Calculated properties

| formula | space group | system | functional | remark | computed band gap Eg [eV] | experiment |
|---|---|---|---|---|---|---|
| tetragonal Co2Hf2InIr2Pb | P-4m2, no. 115 | - | OFR2 | - | 0.00 | - |
| tetragonal Ga2Te5 | I4/m, no. 87 | shear strain of +1.12% between the [001] and [100] directions | RS-DDH | - | 1.43 | Ga2Te5 (I4/m): smallest direct gap 1.36 eV (film, optical absorption corrected for scattering) |
| tetragonal AgAuIn6Ti8 | I4/mmm, no. 139 | - | DFT-r2SCAN | - | 0.00 | - |
| C2H6Se6 | P21/c | -1.5% uniaxial strain along [010], other dimensions held | PBEsol+D3(BJ) | - | 0.62 | - |
| monoclinic AgNi2S4 | P2/m, no. 10 | at 6 GPa | DFT-HSE06 | - | 0.00 | - |
| monoclinic Cd3Cl3Sb | Pm, no. 6 | - | B3LYP | - | 1.75 | - |
| monoclinic ScTe4Tl2Y | P2/m, no. 10 | - | DFT-HSE06 | - | 0.80 | - |
| B2 HfRu | Pm-3m | +1.5% uniaxial strain along [111] | DFT-PBEsol | - | 0.00 | - |
| zinc-blende BP | F-43m | - | DFT-PBEsol | - | 1.12 | band gap 2.0 eV (298 K) |
| hexagonal Se8TaW3 | P-6m2, no. 187 | -1% uniaxial deformation along [11-20] | DFT (LDA) | - | 0.00 | - |
| triclinic AsBiSb2Sn2Zn2 | P1, no. 1 | under uniaxial strain of +2.4% in the [001] direction, other dimensions fixed | DFT-PBEsol | - | 0.00 | - |
| orthorhombic AgC2N3 | Pnma, no. 62 | - | DFT-HSE06 | - | 4.80 | - |
| corundum-type Mg4O9Ta2 | - | (11-20)-plane biaxial strain: +3%, cell clamped out of plane | r2SCAN0 | - | 6.98 | - |
| tetragonal Ag2Ni5Sb | I4/mmm, no. 139 | - | DFT-HSE06 | - | 0.00 | - |
| WCo4Al | F-43m | - | HSE03 | doubtful: the cell isn't fully relaxed | 0.00 | - |
| trigonal ordered In0.625Ga0.375Te | P3m1, no. 156 | - | DFT (LDA) | - | 0.18 | - |
| Sr3ZrTi2O9 | P-3m1 | on the lattice of Ba3ZrTi2O9 | GW (G0W0 from HSE06) | - | 4.08 | - |
| trigonal Sb2SrZn2 | P-3m1, no. 164 | under uniaxial strain of +2.4% in the [1-100] direction, other dimensions fixed | DFT-r2SCAN | - | 0.00 | unstrained Sb2SrZn2 (P-3m1): band gap 0.27 eV (polycrystal, thermal gap from the Seebeck maximum) |
| monoclinic Ge2Si2TaW | C2/m, no. 12 | at 2.5 GPa | WC | - | 0.00 | - |
| orthorhombic Nb2NiV | Ama2, no. 40 | +0.8% uniaxial deformation along [010] | DFT-HSE06 | - | 0.00 | - |
| triclinic C12H12I4CuN2 | P-1, no. 2 | - | HSE06+D3(BJ) | doubtful: a missing or small moment may come from starting with too little spin, or none | 0.00 | - |
| tetragonal LiLuO2 | I4_1/amd, no. 141 | - | DFT-HSE06 | - | 5.93 | - |
| rhombohedral Cd6S5Te | R3, no. 146 | at 6 GPa | DFT-HSE06 | - | 2.14 | - |
| K3MnCl5 | I4/mcm | - | HISS | - | 6.06 | - |
| trigonal CSi | P3m1, no. 156 | - | RS-DDH | - | 2.77 | CSi (6H, P63mc): band gap 3.02 eV |
| GeS3Sn | - | 2D form, both in-plane lattice constants changed by +1% | DFT (LDA) | - | 2.00 | - |
| Mg4ZnTe5 | R3m | - | DFT-HSE06 | - | 2.58 | - |
| monoclinic Cd2Hg2MgSe5 | C2, no. 5 | - | B3PW91 | - | 1.31 | - |
| minium (O4Pb3) | - | - | mBJ | - | 1.90 | band gap 2.25 eV (red lead) |
| C6H10Br2HgN2S4 | P-1 | at 6 GPa | HSE06+D3 | - | 3.75 | - |
| tetragonal Ba4BiOP | I4mm, no. 107 | - | DFT-PBEsol | - | 0.47 | - |
| tetragonal ordered Si0.25Ge0.75 | P-4m2, no. 115 | - | DFT-HSE06 | - | 0.98 | - |